Computed values

InAlTe3 (space group #169) / HSE / calculated least direct gap: 1.84 eV / calculated band gap with spin-orbit coupling: 1.36 eV
Hg2I2ClF (space group #8) / HSE06+D3 / calculated least direct gap: 3.10 eV / density: 6.41 g/cm³ / energy above competing phases: 56 meV/atom
Li4MgP2 (space group #166) / HSE / calculated least direct gap: 2.08 eV / density: 1.83 g/cm³
AgTaO3 (space group #127) / HSE / calculated least direct gap: 3.33 eV / density: 9.17 g/cm³ / energy above competing phases: 11 meV/atom [observed: AgTaO3 (perovskite type): density = 9.244 g/cm³ (X-ray cell volume)]
Ca3SbN (space group P63/mmc) / HSE / calculated least direct gap: 1.55 eV / calculated band gap with spin-orbit coupling: 1.43 eV
LiVWO6 (space group #146) / HSE / calculated least direct gap: 3.97 eV
KMg4(BO3)3 (space group P2/c) / HSE / calculated least direct gap: 5.29 eV
KCuO (space group Cmcm) / HSE / calculated least direct gap: 2.56 eV / density: 2.98 g/cm³ [observed: KCuO (KAgO type, I-4m2): density = 3.32 g/cm³ (X-ray density)]
CaSn2O5 (space group Cmcm) / HSE / calculated least direct gap: 3.30 eV
RbLiO (space group #62) / HSE / calculated least direct gap: 3.91 eV
CsCaLaTe3 (space group #63) / HSE / calculated least direct gap: 2.52 eV
AcGaTeO6 (space group #149) / HSE / calculated least direct gap: 4.96 eV
Rb(AsF3)(BF4) (space group #2) / HSE / calculated least direct gap: 7.33 eV
T′-La2PdO4 / HSE / calculated least direct gap: 1.34 eV
Cd2AlCl5 (space group I222) / HSE / calculated least direct gap: 3.27 eV
Ca4YO(BO3)3 (space group #8) / HSE / calculated least direct gap: 6.25 eV
SnS2 (space group I41/amd) / HSE / calculated least direct gap: 1.97 eV [observed: SnS2 (P-3m1): smallest direct gap = 2.88 eV (optical measurement)]
Li6NBr3 (space group R-3) / HSE06+D3 / calculated least direct gap: 3.87 eV / density: 3.02 g/cm³ / energy above competing phases: 51 meV/atom
KZnAs (space group Pnma) / HSE06+D3 / calculated least direct gap: 1.34 eV / density: 4.75 g/cm³ / energy above competing phases: 47 meV/atom
ordered CuGaTe1.5S0.5 (space group #5) / r²SCAN / calculated least direct gap: 0.77 eV
KBa4Nb3S12 (space group #2) / r²SCAN+rVV10 / calculated least direct gap: 2.19 eV
Ce2N2Te (space group #139) / HSE / calculated least direct gap: 1.47 eV
Na3Ga5S6 (space group #12) / r²SCAN / calculated least direct gap: 2.15 eV
BaPb3S4 (space group I4/mmm) / HSE / calculated least direct gap: 1.38 eV
RbSbP2S6 (space group #4) / HSE / calculated least direct gap: 3.33 eV
TlAgI2 (space group #140) / HSE / calculated least direct gap: 2.05 eV
IrSbS (space group Pmn21) / HSE / calculated least direct gap: 1.76 eV
Ba2SrI6 (space group #189) / HSE / calculated least direct gap: 3.70 eV
HfNF (space group #57) / HSE / calculated least direct gap: 3.47 eV / density: 9.28 g/cm³ / energy above competing phases: -52 meV/atom
RbY2CuS4 (space group #63) / HSE / calculated least direct gap: 2.12 eV
Pb2SnBrF5 (space group #99) / HSE / calculated least direct gap: 3.86 eV
RbSnBr3 (space group #161) / HSE / calculated least direct gap: 2.73 eV